First-principles data

compound	symmetry	case	functional	result	lab value
Cl$_{3}$CuNa$_{2}$	#139	-	PBEsol	calculated direct gap E$_{g}$,dir 1.953 eV	-
Zn8S5Se2Te	P3m1	-	HSE06	calculated direct gap E$_{g}$,dir 1.115 eV	-
CS$_{2}$ (carbon disulphide)	#64	(001) biaxial strain, ε = -0.8%	HSE06+D3	calculated direct gap E$_{g}$,dir 4.272 eV; median of the energy distribution of optical transitions 5.287 eV	-
BiCsLiTl	#160	-	PBEsol	calculated direct gap E$_{g}$,dir 0.869 eV	-
InAl₂Cu₄BS₈	C2	-	DD-r2SCANH	calculated direct gap E$_{g}$,dir 2.752 eV	-
LiNO₃	R-3c	-	HSE06@PBE	calculated direct gap E$_{g}$,dir 5.587 eV	-
BaBiCuTe3	Cmcm	-	HSE06	calculated direct gap E$_{g}$,dir 1.593 eV	-
InCl3	-	sheet, on the lattice of InBr3	HSE06	calculated direct gap E$_{g}$,dir 4.897 eV	-
GaAl7P2As6	Pm	-	LDA	calculated direct gap E$_{g}$,dir 1.324 eV	-
Cd$_{2}$Mg$_{3}$O$_{8}$Zn$_{3}$	#8	3 GPa	r2SCAN	calculated direct gap E$_{g}$,dir 1.046 eV	-
SeSnTeZn	#9	-	HSE06	calculated direct gap E$_{g}$,dir 1.059 eV	-
C$_{7}$H$_{4}$Br$_{2}$O	#4	with the lattice vectors of C$_{7}$H$_{4}$Cl$_{2}$O	HSE06+D3	calculated direct gap E$_{g}$,dir 3.562 eV	-
HfNaO$_{5}$P	#15	-	r2SCAN	calculated direct gap E$_{g}$,dir 5.292 eV	-
BaLi$_{2}$Sb$_{2}$Sr	#164	-	PBEsol	calculated direct gap E$_{g}$,dir 0.829 eV	-
HgCdAgBSe₄	I4̄	-	GW (G0W0@r2SCAN)	calculated direct gap E$_{g}$,dir 0.834 eV	-
tetragonal CHN	-	4 GPa	MS-PBEl	calculated direct gap E$_{g}$,dir 6.502 eV	-
ZrSn2S6	P-3m1	-	LDA	calculated direct gap E$_{g}$,dir 1.433 eV	-
CdGeRb$_{2}$Se$_{4}$	#82	-	evGW0@r2SCAN	calculated direct gap E$_{g}$,dir 3.163 eV	-
F (fluorine)	#64	6 GPa	r2SCAN+D3(BJ)	calculated direct gap E$_{g}$,dir 3.632 eV	-
GaP	Pa-3	-	HSE06	calculated direct gap E$_{g}$,dir 0.904 eV	GaP (F-43m): smallest direct gap = 2.78 eV (298 K, at zone centre)
NaTaO$_{3}$ (sodium tantalum oxide)	#63	-	HSE06	calculated direct gap E$_{g}$,dir 3.915 eV	NaTaO3 (perovskite, Pnma): band gap = 4.0 eV (powder, solid-state synthesis at 850 °C)
Ge$_{6}$S$_{2}$Se$_{3}$Te	#1	-	HSE06	calculated direct gap E$_{g}$,dir 0.414 eV	-
orthorhombic Bi2Se3	Pnma	+0.75% biaxial strain in the (001) plane	r2SCAN	calculated direct gap E$_{g}$,dir 1.239 eV	unstrained Bi2Se3 (tetradymite, R-3m): band gap = 0.27 eV (298 K)
HfZrO$_{4}$ (HZO)	#6	-	LDA (VWN)	calculated direct gap E$_{g}$,dir 3.750 eV	-
Al2TeO6	P-31m	+3% biaxial strain in the (11-20) plane, other dimensions held	PBEsol	calculated direct gap E$_{g}$,dir 1.026 eV	-
Cd$_{6}$MgS$_{8}$Zn	#111	-	PBEsol	calculated direct gap E$_{g}$,dir 1.374 eV	-
Al$_{5}$As$_{8}$Ga$_{3}$	#8	uniaxial strain ∥ [001]: +0.75%	HSE06@PBE	calculated direct gap E$_{g}$,dir 1.765 eV	-
ε-bismuth(III) oxide	#56	under uniaxial strain of +2% in the [100] direction, other dimensions fixed	GW (G0W0@r2SCAN)	calculated direct gap E$_{g}$,dir 3.252 eV; median of the energy distribution of optical transitions 7.064 eV	unstrained Bi2O3 (β, tetragonal, P-421c): band gap = 2.58 eV
S$_{2}$SeZn$_{3}$	#186	2 GPa	evGW@r2SCAN	calculated direct gap E$_{g}$,dir 3.480 eV; median of the energy distribution of optical transitions 7.927 eV	-
Al$_{2}$CdMg$_{2}$S$_{6}$	#12	-	RS-DDH	calculated direct gap E$_{g}$,dir 2.883 eV	-
CdSiO3	R-3	-	HSE06	calculated direct gap E$_{g}$,dir 4.310 eV	CdSiO3 (P21/c): band gap = 5.1 eV (powder, 10 K, synchrotron UV-VUV luminescence excitation edge)
GaInMgO$_{4}$	#160	(0001) biaxial strain, ε = -1.6%	revTPSS	calculated direct gap E$_{g}$,dir 2.295 eV	-